First-principles data

Ga3Sb2As in P3m1, +1.5% biaxial strain in the (0001) plane / MACE-MPA-0 (machine-learned potential) / volume per atom: 28 Å3/atom
Al2CO in P-4m2, No. 115 / SevenNet-l3i5+D3(BJ) (machine-learned potential) / volume per atom: 11 Å3/atom
Ti2CSi in Pmmn / GGA-PBE / density of states N(E) averaged over approximately EF ± 0.2 eV: 0.398 states/eV per atom
Fe11Ni intermetallic in P-6m2, No. 187 / GGA-PBEsol / net spin moment: 0.1 μB/atom
lithium tantalum niobium oxide (Li2TaNbO6) in R3, No. 146 / GGA-PBE / cell length a: 5.189 Å / cell parameter along the c axis: 13.96 Å / crystal density: 5.873 g/cm^3 / mean distance to the closest neighbouring atom: 1.940 Å / d_min(Nb–first shell): 1.901 Å / distance from niobium to the furthest atom in its first coordination sphere: 2.122 Å
LuCrAsS in P4/nmm / GGA-PBE (remark: doubtful: it includes the strain energy of another functional's geometry) / E_form: -0.9 eV per atom
BInP2 in P-6m2, No. 187 / r²SCAN / average Fermi velocity: 2.946 10⁵ m/s
lutetium tantalum oxide (LuTaO4) in P-4m2, No. 115 / GGA-PBEsol / cell length a: 3.528 Å / crystal density: 10.72 g/cm^3 / mean distance to the closest neighbouring atom: 2.067 Å / d_min(O–first shell): 2.011 Å / distance from oxygen to the furthest atom in its first coordination sphere: 2.537 Å; vs expt.: LuTaO4 (phase not stated): density 9.75 g/cm³
MgO8SiTa2 in P2, No. 3 / MACE-MPA-0 (machine-learned potential) / volume per atom: 10 Å3/atom
4H-SZn, +1.2% isotropic strain within the (0001) plane / GGA-PBE (remark: without LO-TO splitting) / highest optical phonon frequency at Γ: 320 cm-1; vs expt.: unstrained SZn (F-43m): highest zone-centre phonon 276.9 cm⁻¹ (inelastic neutron scattering at room temperature)
tungsten vanadium sulfide (W3VS8) in Imm2, No. 44, [100] axis strained uniaxially by +1% / PBE+D3(BJ) / theoretical band gap Eg: 0.0 eV
SnGeSi4N8 in Pm, +2.4% uniaxial strain along [100], other dimensions held / PET-OMAD-S (machine-learned potential) / strain energy per atom: 4.965 meV/atom / applied uniaxial stress (σ > 0 for tension): 5.694 GPa
MgGa2SiO6 in P-6m2 / HSE / theoretical band gap Eg: 1.8 eV
titanium molybdenum nitride (TiMoN) in P3m1, No. 156 / TPSS / E_form: -0.9 eV per atom
Ta2S5 in C2/m / GGA-PBE / E_form: -0.7 eV per atom
titanium tungsten nitride (TiWN) in P3m1, No. 156 / PET-OMat-S (machine-learned potential) / stiffness matrix element C44: 92.26 GPa / Poisson's ratio from the Hill-averaged bulk and shear moduli: 0.297 / longitudinal sound speed in the polycrystalline material: 5.897 km/s / aggregate shear-wave velocity VS: 3.167 km/s / θD from elastic constants: 456.6 K
potassium gold fluoride (K2AuF4) in C2/m, No. 12, relaxed from C2/m / r²SCAN / E_form: -2.1 eV per atom
ordered CdSe0.8Te0.2 in I-4m2, No. 119 / PET-MAD-S 1.6 (machine-learned potential) / min. optical phonon freq. at Γ (imag. as negative): 32.92 cm-1
MgZn2O3 in P-3m1 / LDA+U (remark: doubtful: it includes the strain energy of another functional's geometry) / energy per atom referenced to the P2/m atomic arrangement: 4.844 meV/atom
Mo2SSe2Te in Pm, No. 6, [010] axis strained uniaxially by -2% / PET-OMat-S+D3(BJ) (machine-learned potential) / volume per atom: 20 Å3/atom
cesium lead chloride (CsPbCl3) in I4/mcm, No. 140 / GGA-PBE / E_form: -1.6 eV per atom
zirconium tin sulfide (ZrSnS4) in P2/m, No. 10, [001] axis strained uniaxially by +2% / PET-OMAD-S+D3(BJ) (machine-learned potential) / volume per atom: 21 Å3/atom
InO7ScSi2 in C2, No. 5, +1% isotropic strain within the (010) plane / GGA-PBEsol / theoretical Eg^dir: 3.561 eV
HfGeO4 in Cmmm / GGA-PBEsol / E_form: -2.6 eV per atom
layered Li2MnO3, [010] axis strained uniaxially by +1.6% / HSE03 / theoretical band gap Eg: 3.8 eV; vs expt.: unstrained Li2MnO3 (C2/m): optical gap 2.03 eV (roughly, at an unstated temperature, from the optical absorption edge)
CuTlO2 in R-3m / rVV10+U / volume per atom: 16 Å3/atom
Au5Ag in P2/m, +1.2% biaxial strain in the (001) plane / GGA-PBE / density of states N(E) averaged over approximately EF ± 0.2 eV: 0.261 states/eV per atom / half-trace of the in-plane stress tensor (compression negative): 1.645 GPa
cesium thallium chloride (CsTlCl3) in Fm-3m, No. 225, -1% isotropic strain within the (001) plane / r²SCAN / crystal density: 4.307 g/cm^3 / mean distance to the closest neighbouring atom: 2.895 Å / d_min(Cs–first shell): 3.910 Å / distance from cesium to the furthest atom in its first coordination sphere: 3.939 Å / relative change in the (001) interplanar spacing: 0.458 %
C2InPbY6 in P4/mmm, No. 123 / PET-OMAD-S (machine-learned potential) / E_form: -0.6 eV per atom
ScInN2 in Pm / PET-MAD-S 1.6 (machine-learned potential) / volume per atom: 12 Å3/atom
strontium aluminum titanium oxide (SrAl2TiO6) in I-42m, No. 121 / SCAN / theoretical Eg^dir: 1.926 eV
Al3AsP2 in P-3m1, No. 164, +2% isotropic strain within the (0001) plane / r²SCAN / volume per atom: 17 Å3/atom